DFT results

When Cd3O4Zn (alloy, Fm-3m) is measured, the optical gap is 2.8 eV. With GGA-PBEsol, we obtain for Cd3O4Zn [No. 221] a theoretical bandgap energy of 0.00 eV.